{"compound": "Pd5SnSe2 (palladium tin selenide)", "space_group": "I4/mmm", "method": "r²SCAN", "cell volume per atom [A^3/atom]": 18.7}
{"compound": "ZnBe3Te4 (zinc beryllium telluride)", "space_group": "P-43m", "method": "r²SCAN+rVV10", "cell volume per atom [A^3/atom]": 23.9}
{"compound": "MgBe2P2 (magnesium beryllium phosphide)", "space_group": "P-3m1", "method": "r²SCAN", "cell volume per atom [A^3/atom]": 14.3}
{"compound": "Ga4Sb2SeSn", "space_group": "I-42m", "method": "HSE06+D3", "cell volume per atom [A^3/atom]": 26.8}
{"compound": "CuSi2", "space_group": "Fm-3m", "method": "r²SCAN", "cell volume per atom [A^3/atom]": 14.7}
{"compound": "Ga16Ge8N32SnZn7", "space_group": "I-42m", "method": "r²SCANh", "cell volume per atom [A^3/atom]": 11.5}
{"compound": "Ni36Ga4B32S", "space_group": "Pm", "system": "no spin", "method": "r²SCAN", "cell volume per atom [A^3/atom]": 8.6}
{"compound": "InGaSe3 (indium gallium selenide)", "space_group": "P61", "method": "r²SCAN", "cell volume per atom [A^3/atom]": 27.3}
{"compound": "K3Au3Ga", "space_group": "C2/m", "method": "r²SCAN", "cell volume per atom [A^3/atom]": 28.8}
{"compound": "intermetallic UOs2", "space_group": "P63/mmc", "method": "r²SCAN", "cell volume per atom [A^3/atom]": 17.7, "lab value": "UOs2 (Fd-3m): volume 17.68 Å³/atom (diffraction)"}
{"compound": "B2 InLa", "method": "r²SCAN+rVV10", "cell volume per atom [A^3/atom]": 30.4}
{"compound": "intermetallic YSc2Mg2", "space_group": "Cmcm", "method": "PBEsol", "cell volume per atom [A^3/atom]": 24.4}